Calculated properties

Crystal	Symmetry	System	Method	Result	expt.
SrHfSiO5	No. 15	-	HSE06	theoretical lowest direct bandgap 6.52 eV	-
manganese oxide MnO2	No. 12	-	r2SCAN+U	E_form -1.8 eV per atom	MnO2 (P42/mnm): formation enthalpy = -520 kJ/mol (298 K, Kubaschewski thermochemical tables)
lithium vanadium oxide Li3VO4	No. 31	-	an optimally tuned hybrid (PBE-based)	offset of the lowest direct gap above the band gap, calculated with the optimally tuned hybrid 0.07 eV; tuned fraction of short-range exact exchange 25.9 %; WF spread Ω for the orbital used to tune the hybrid 0.99 Å²	-
potassium mercury chloride KHg2Cl3	No. 129	-	HSE06	theoretical lowest direct bandgap 3.09 eV	-
manganese iron tin antimonide Mn3FeSnSb	No. 25	-	r2SCAN	energy of antiparallel relative to parallel spins with identical cell and atomic positions -19.0 meV per magnetic atom; change in E_AFM − EFM per 1% volume expansion -0.12 meV per magnetic atom; relative volume excess of the ferromagnetic state over the antiparallel spin state -0.09 %; ferromagnetic moment size normalised to that in the antiparallel configuration 1.01	-
lithium copper ruthenium oxide LiCu3Ru2O6	No. 12	-	r2SCAN	maximum magnetic moment on an individual atom 1.13 μB; net magnetization 0.00 T; energy advantage of parallel spin alignment over the best alternative arrangement -3 meV per magnetic atom	-
PtSeS	No. 19	-	r2SCAN+D4	E_form -0.4 eV per atom	-
sodium manganese oxide NaMnO4	No. 88	no spin	r2SCAN	density ρ 3.05 g/cc; cohesion energy 4.08 eV per atom	-
RbSbO2	No. 15	-	r2SCAN+rVV10	cell volume per atom 20 Å³ per atom	-
titanium oxide TiO2	No. 164	-	r2SCAN	cell volume per atom 12 Å³ per atom	TiO2 (P42/mnm): volume = 10.39 Å³/atom (300 K, diffraction)
intermetallic Nb6InAl	No. 210	-	r2SCAN	cell volume per atom 18 Å³ per atom	-
rubidium copper chloride RbCu2Cl3	No. 36	-	HSE06	E_form -1.1 eV per atom	-
sodium magnesium nitride NaMgN	No. 113	-	r2SCAN	density ρ 2.51 g/cc; formation energy with respect to competing phases 79 meV/atom; cohesion energy 2.98 eV per atom	-
lithium scandium zirconium oxide LiScZrO4	No. 95	-	HSE06	theoretical band gap 5.8 eV	-
gold scandium selenide AuScSe2	No. 166	no spin	r2SCAN+rVV10	cell volume per atom 22 Å³ per atom	-
intermetallic LiCoPd2	No. 225	-	r2SCAN	density ρ 8.68 g/cc; formation energy with respect to competing phases 70 meV/atom; cohesion energy 3.81 eV per atom; DOS at the Fermi level 0.43 per eV per atom	-
sodium iron chromium sulfide Na2FeCrS4	No. 10	-	r2SCAN	theoretical lowest direct bandgap 0.25 eV	-
silver indium sulfide AgInS2	No. 119	-	PBE	cell volume per atom 53 Å³ per atom	AgInS2 (R-3m): volume = 19.76 Å³/atom (diffraction)
sodium manganese arsenide Na2Mn5As4	No. 121	-	r2SCAN+rVV10	density ρ 4.39 g/cc; cohesion energy 3.36 eV per atom	-
cesium iron gold bromide Cs2FeAuBr6	No. 139	-	r2SCAN+rVV10	maximum magnetic moment on an individual atom 3.77 μB; net magnetization 0.00 T; energy advantage of parallel spin alignment over the best alternative arrangement -137 meV per magnetic atom	-
CeFe2AsN	No. 63	-	r2SCAN	cell volume per atom 15 Å³ per atom	-
Cs2ThI3Cl3	No. 31	-	HSE06	theoretical lowest direct bandgap 4.70 eV	-
Sr3(AsO4)2	No. 166	-	PBE	magnetization M 0.0 μB per atom	-
La2AuNBr2	No. 72	-	r2SCAN	cell volume per atom 27 Å³ per atom	-